When Bi1 In1 (P4/nmm) is measured, the volume is 29.88 Å³/atom (diffraction). r2SCAN predicts that Bi1 In1 (P4/mmm, No. 123) has a volume of 29.8 Å³/atom.